Computed values

Formula; Space group; Case; Functional; Result; experiment
MnCN2 (manganese carbodiimide); No. 166; -; DFT-HSE06; magnetic moment 0.00 μB/atom; -
OsK3N3; No. 15; -; r2SCAN+rVV10; heat of formation -0.17 eV atom⁻¹; -
AlHgCsF6; No. 74; -; DFT-r2SCAN; "volumetric mass density 5.47 g/cm3; energy above the convex hull of competing phases -14 meV/atom; E_coh per atom 4.10 eV atom⁻¹"; -
LiFeP2O7 (lithium iron(III) pyrophosphate); No. 5; -; r2SCAN+U; cell volume per atom 10.6 Å³ per atom; LiFeP2O7 (P21): volume 11.60 Å³/atom (diffraction)
RhTe6Cl3; No. 167; -; r2SCAN+rVV10; cell volume per atom 29.0 Å³ per atom; -
wurtzite gallium phosphide; No. 186; -; evGW0; computed bandgap 2.42 eV; GaP (wurtzite, P63mc): band gap 2.13 eV (nanostructure, 4 K)
TlTaN2Br6; Cm; -; r2SCAN+rVV10; bulk elastic modulus 15 GPa; -
Pb2BaTeO6; No. 146; -; r2SCANh; computed bandgap 3.41 eV; -
B2O3 (boron oxide); No. 145; -; an optimally tuned hybrid (PBE-based); "computed smallest vertical gap minus fundamental gap at the optimally tuned hybrid level 0.00 eV; short-range HFX fraction αSR (tuned) 39.0 %; spread of the Wannier function used for tuning 0.76 Å²"; -
BaAs3; No. 12; -; r2SCAN+rVV10; heat of formation -0.80 eV atom⁻¹; -
Zn3Co2; No. 213; -; DFT-r2SCAN; "volumetric mass density 8.40 g/cm3; energy above the convex hull of competing phases -21 meV/atom; E_coh per atom 2.84 eV atom⁻¹; total DOS at the Fermi energy 0.46 per eV per atom"; -
Ag2HgI4; I-4; -; DFT-r2SCAN; r2SCAN high-frequency relative permittivity 5.24; -
NaSbO3 (sodium antimonate); No. 70; -; DFT-HSE06; "computed direct band gap 4.32 eV; volumetric mass density 4.90 g/cm3; energy above the convex hull of competing phases 61 meV/atom"; "NaSbO3 (brizziite, R-3): density 4.82 g/cm³ (specific gravity); NaSbO3 (ilmenite, R-3): band gap 3.6 eV"
K3La3Te2S4; P-3m1; -; DFT-HSE06; computed bandgap 1.78 eV; -
PtB (platinum monoboride); No. 166; -; DFT-PBE; "volumetric mass density 14.49 g/cm3; E_coh per atom 6.07 eV atom⁻¹; total DOS at the Fermi energy 0.20 per eV per atom"; PtB (hexagonal, P63/mmc): density 17.25 g/cm³ (theoretical density from lattice)
AlMnCa2AsO3; No. 129; -; DFT-r2SCAN; "volumetric mass density 4.31 g/cm3; energy above the convex hull of competing phases 26 meV/atom; E_coh per atom 5.32 eV atom⁻¹"; -
Ta3Li3Se4S2; No. 160; -; PBEsol, harmonic; "lowest non-acoustic phonon frequency at Γ using the PBEsol functional (negative values denote imaginary modes) 35 cm^-1; PBEsol maximum zone-center phonon frequency without the nonanalytic term 425 cm^-1; lowest phonon frequency at cell-doubling q-points (PBEsol, negative if imaginary) 19 cm^-1; PBEsol frequency of the most unstable phonon mode (negative, or 0 if no mode is unstable) 0 cm^-1; PBEsol highest phonon frequency ω_max 432 cm^-1; ⟨ωph⟩ from PBEsol 218 cm^-1"; -
Ir2TaHf3Ge2; No. 38; -; DFT-PBE; heat of formation -0.63 eV atom⁻¹; -
ZrLi2P2; No. 164; -; DFT-HSE06; computed direct band gap 1.00 eV; -
Ti6Nb2Se; P-62m; -; r2SCAN+rVV10; cell volume per atom 17.1 Å³ per atom; -
LiTaOCl4; C2/m; -; DFT-HSE06; computed direct band gap 3.87 eV; -
SrCrF4; I4/mcm; -; DFT-r2SCAN; magnetic moment 0.67 μB/atom; -
Cr4CoGaGe2; I4/mcm; -; DFT-r2SCAN; cell volume per atom 14.1 Å³ per atom; -
VMg2N3; No. 36; start: r²SCAN; G₀W₀@r2SCAN; "min. Eg^dir (G0W0, r2SCAN start) 3.68 eV; smallest vertical gap minus band gap by single-shot GW on r2SCAN orbitals 0.39 eV"; -